First-principles data

Within DFT-PBEsol, TiHf$_2$N$_3$ [Immm] is found to have a volume per atom of 10.7 A^3/atom.
MoSTe [R3m] was studied in rev-vdW-DF2, where its volume per atom equals 21.7 A^3/atom.
Within DFT-PBEsol, GaTaP [P-62m] is found to have a volume per atom of 15.4 A^3/atom.
Within DFT-PBEsol, SiZrN2 [P4/mmm] is found to have a volume per atom of 11.1 A^3/atom.
Within PET-MAD-S 1.6 (machine-learned potential), PtSrSb [P-6m2] is found to have a volume per atom of 26.9 A^3/atom.
TaGe [F-43m] was studied in LAK, where its volume per atom equals 25.9 A^3/atom.
AlGa$_3$In$_2$N$_6$ [P3m1] (-1.6% biaxial strain in the (11-20) plane) was studied in PET-MAD-S 1.6 (machine-learned potential), where its volume per atom equals 12.3 A^3/atom.
Sc$_5$C$_3$N [P6$_3$mc] (at 3 GPa) was studied in MACE-MPA-0 (machine-learned potential), where its volume per atom equals 14.8 A^3/atom.
Na3LiS4 [P3m1] was studied in DFT-PBEsol, where its volume per atom equals 20.3 A^3/atom.
Within CHGNet 0.3.0 (machine-learned potential), VHfO$_4$ [P4/mmm] (at 9 GPa) is found to have a volume per atom of 9.7 A^3/atom.
NiCo$_2$Mn$_3$ [P4/mmm] was studied in DFT-PBE, where its volume per atom equals 11.9 A^3/atom.
CrW$_4$N$_5$ [I4/m] (at 3 GPa) was studied in PET-OMat-S (machine-learned potential), where its volume per atom equals 10.0 A^3/atom.
AlCuO$_2$ [P4/mmm] (at 12 GPa) was studied in PET-MAD-S 1.6 (machine-learned potential), where its volume per atom equals 9.5 A^3/atom. As measured, AlCuO2 (R-3m) at ambient pressure has a volume of 10.04 Å³/atom (diffraction).
ordered Si$_{0.75}$Ge$_{0.25}$O$_2$ [Pmmm] (+1.5% uniaxial strain along [100]) was studied in rigid-ion Morse (force field), where its volume per atom equals 8.6 A^3/atom.
AlB$_3$N$_2$P$_2$ [R3m] (at 6 GPa) was studied in DFT-PBEsol, where its volume per atom equals 9.7 A^3/atom.
Within SevenNet-0 (machine-learned potential), Pd$_6$GeSi$_2$ [P-62m] is found to have a volume per atom of 15.0 A^3/atom.